First-principles data

MgGeO3 in R32; PET-OMAD-S (machine-learned potential) (remark: without LO-TO splitting); highest-frequency Γ mode without LO–TO splitting 706 cm⁻¹ [experiment: MgGeO3 (R-3): highest zone-centre phonon 722 cm⁻¹ (powder, Raman and infrared spectroscopy)]
TiNb2Mo5 in I4/mmm; PET-OMAD-S (machine-learned potential) (remark: without LO-TO splitting); highest-frequency Γ mode without LO–TO splitting 278 cm⁻¹
TaNi6Sn in P4/mmm, +1% equibiaxial strain in (110); PET-OMat-S (machine-learned potential) (remark: without LO-TO splitting); highest-frequency Γ mode without LO–TO splitting 242 cm⁻¹
Mg2HgSn in Fm-3m; vdW-DF2 (remark: without LO-TO splitting); highest-frequency Γ mode without LO–TO splitting 119 cm⁻¹
TiV2Ga4 in I4/mmm; HSE06 (remark: without LO-TO splitting); highest-frequency Γ mode without LO–TO splitting 330 cm⁻¹
BaAuIn3 in I4mm; PET-MAD-S 1.6 (machine-learned potential) (remark: without LO-TO splitting); highest-frequency Γ mode without LO–TO splitting 153 cm⁻¹
Ta2MoLi in P4/mmm; PBEsol (remark: without LO-TO splitting); highest-frequency Γ mode without LO–TO splitting 488 cm⁻¹
rock salt InN in Fm-3m, +1% uniaxial deformation along [111], cell otherwise fixed; HSE06 (remark: without LO-TO splitting); highest-frequency Γ mode without LO–TO splitting 269 cm⁻¹ [experiment: InN (F-43m): highest zone-centre phonon 457 cm⁻¹ (film, Raman scattering)]